When KHCl2 (I4/mcm) is calculated with time-dependent LDA, the main peak position of the TDDFT energy-loss function is 23.5 eV. We ran DFT-PBEsol on TcRh2 (P-6m2) and found that its intrinsic resistivity at 300 K is 9.4 micro-ohm cm. When Li2CaSnS4 (I-42m) is calculated with DFT-r2SCAN, the V/N is 21.5 Å³/atom. We ran r2SCAN, of the electrons alone, at long wavelengths on Bi2TeO4Br2 (I4/mmm, #139) and found that its optical anisotropy Δn is 0.352 and its refraction index is 2.580. We ran DFT-r2SCAN on LiPt2Zn (I4/mmm, #139) and found that its mass per unit volume is 14.38 g cm⁻³, its E_compound − E_competing phases is 8 meV atom⁻¹, its energy of cohesion is 4.24 eV atom⁻¹ and its DOS at the Fermi level is 0.28 per eV per atom. When ordered Zr0.5Ti0.5Te2 (P-3m1, #164) is calculated with r2SCAN+rVV10, the E_f is -0.93 eV atom⁻¹. When LaAgGeS4 (Ama2, #40) is calculated with r2SCAN+rVV10, the V/N is 22.8 Å³/atom. When CaY3Au4 (Im-3m, #229) is calculated with DFT-PBE, the V/N is 23.5 Å³/atom. When Li2Mg4Hf9N14 (R-3m, #166) is calculated with r2SCAN+rVV10, the solar absorptance of a flat surface is 65 %, the −ε′/ε″ (633 nm) is 0.00, the reflectance at 633 nm is 40 %, the daylight transmittance at a film thickness of 10 nm is 48 %, the reflectance difference between polarizations at 633 nm is 6 points and the Ep,mid/Ep,max of the three principal plasma energies is 1. When BaNiS2 (P4/nmm, #129) is calculated with r2SCAN+rVV10, the V/N is 21.9 Å³/atom. Experiment gives it a volume of 21.82 Å³/atom (diffraction). When Hf2Ga (I4/mcm, #140) is calculated with DFT-r2SCAN, the E_f is -0.47 eV atom⁻¹. We ran DFT-r2SCAN on RbNbS2 (R3m, #160) and found that its V/N is 21.2 Å³/atom. When HfPdGe (P-62m) is calculated with DFT-r2SCAN, the V/N is 16.9 Å³/atom. We ran DFT-r2SCAN on RuGe (Pm-3m, #221) and found that its magnetization M is 0.00 μB per atom. We ran r2SCAN+rVV10 on thallous iodide (P6_3/mmc, #194) and found that its mass per unit volume is 6.51 g cm⁻³, its E_compound − E_competing phases is 23 meV atom⁻¹ and its energy of cohesion is 2.58 eV atom⁻¹. Experiment gives TlI (Cmcm) a cohesive energy of 2.1 eV per atom. Experiment gives TlI (phase not stated) a density of 7.1 g/cm³ (one of two forms listed, form not named). When BaHf2O5 (Cmmm, #65) (temperature: 300) is calculated with Boltzmann equation in PET-OMAD (on a structure that the potential relaxed and DFT didn't), the mean lattice thermal conductivity κL at 300 K (BTE, machine learning potential) is 7.57 W/(m·K).